First-principles data

[r2SCAN] MgAl4Sb5 in I-4: mean energy of a set of vacancies = 0.88 eV
[HSEsol] Li7MgCd4AlGe3O16 in P1: volume = 11 Å³/atom
[r2SCAN] tetragonal Au2 Co2 Ti4 Zn1 in #139: density = 9.37 g/cm³, energy above competing phases = 69 meV/atom, cohesive energy = 4.41 eV/atom, states at Fermi level = 0.38 per eV per atom
[r²SCAN+rVV10] monoclinic Ga5 In7 S18 in #8: density = 4.24 g/cm³, energy above competing phases = 4 meV/atom, cohesive energy = 3.76 eV/atom
[r²SCAN+rVV10] Hg4Zn3BeSe8 in P-4: net magnetic moment = 0.0 μB/atom
[HSE06] monoclinic F1 O6 Tl1 W2 in #5: calculated least direct gap = 4.06 eV
[r²SCAN+rVV10] trigonal Be1 P2 Sn1 in #164: volume = 20 Å³/atom
[HSE06] monoclinic Ge1 Sn1 Te2 in #14: calculated least direct gap = 0.91 eV
[HSE06] rhombohedral C2 N6 Si3 in #167: calculated band gap = 3.0 eV
[r²SCAN+rVV10] K2Pt2In in Immm: formation energy = -0.3 eV/atom
[r2SCAN] AlIr2O6 in P42/mnm: net magnetic moment = 0.0 μB/atom
[r²SCAN+rVV10] orthorhombic Al2 As1 Ga3 O10 in #31: density-of-states mass of the electrons = 0.38 mₑ, density-of-states mass of the holes = 11.04 mₑ, electrons' least distance to the next band, among the states near their edge = 1.71 eV, electron mass in the lightest direction = 0.38 mₑ, electron mass in the heaviest direction = 0.40 mₑ, distance from the electrons' edge to the other spin's = 0.00 eV
[r²SCAN+rVV10] tetragonal Au2 Ga6 Ti3 Zn1 in #123: density = 9.17 g/cm³, energy above competing phases = 7 meV/atom, cohesive energy = 3.95 eV/atom, states at Fermi level = 0.45 per eV per atom
[r2SCAN] rhombohedral Hf1 K8 Nb7 O24 in #160, (12-32) slab: surface energy = 1.0 J/m2
[r²SCAN+rVV10] tetragonal Ga1 K1 Pt1 in #129: density = 6.88 g/cm³, cohesive energy = 3.80 eV/atom, states at Fermi level = 0.345 per eV per atom
[r²SCAN+rVV10] CuInI2 in I-42d, (103) surface: surface energy = 0.2 J/m2
[r²SCAN+rVV10] orthorhombic Ge1 Ta4 Te4 in #72, (010) slab: work function = 4.8 eV
[r2SCAN] rhombohedral Ir1 Ru3 Y2 in #166, (01-12) slab: surface energy = 2.1 J/m2
[RPBE] Pt2Ge in I4/mmm, (101) surface: adsorption energy of H by RPBE = -0.09 eV, adsorption energy of CO by RPBE = -1.14 eV, adsorption energy of H less that of CO by RPBE = 1.05 eV
[r2SCAN] Ti2VPbSnC2 in P3m1 (remark: the magnetic order is undecided): largest atomic moment = 0.08 μB, magnetisation = 0.04 T, size of the spin polarisation at Fermi level = 5 %, lead of parallel spins over the best other order = 2.1 meV per magnetic atom
[r2SCAN] tetragonal Mg1 O4 V2 in #141: volume = 11 Å³/atom; vs observed: Mg1 O4 V2 (Fd-3m): volume = 10.66 Å³/atom (diffraction)
[r2SCAN] tetragonal Al1 Co2 Ta1 in #123, (100) slab: surface energy = 2.4 J/m2
[r2SCAN] rhombohedral Al4 Fe5 Ni1 in #160, (11-23) slab: surface energy = 2.1 J/m2
[r2SCAN] Hf6O in R-3: shear modulus = 78 GPa, Young's modulus = 197 GPa
[r²SCAN+rVV10] trigonal Ca1 O6 Sn1 Te1 in #149: formation energy = -2.0 eV/atom
[r²SCAN+U] triclinic Cu1 Mg8 Mn7 O24 in #2 (remark: the magnetic order is undecided): net magnetic moment = 0.5 μB/atom
[r²SCAN+rVV10] tetragonal Ca3 Pb1 Se4 in #139, neutral Se vacancy defect, Se-rich conditions: formation energy = 4.1 eV
[r2SCAN] orthorhombic Si4 Sr1 Y3 in #59: formation energy = -0.8 eV/atom
[r²SCAN+rVV10] monoclinic Nb1 S2 Sn1 in #14: formation energy = -0.9 eV/atom
[r²SCAN+rVV10] triclinic Ge2 K1 Li1 S6 Y2 in #2: bulk modulus = 24 GPa
[PBEsol] hexagonal As1 C3 Ti4 in #194: density = 5.52 g/cm³, energy above competing phases = 2 meV/atom, states at Fermi level = 0.48 per eV per atom
[r2SCAN] CoAlO3 in Pna21, (001) surface, no spin (remark: may be polar): surface energy = 1.6 J/m2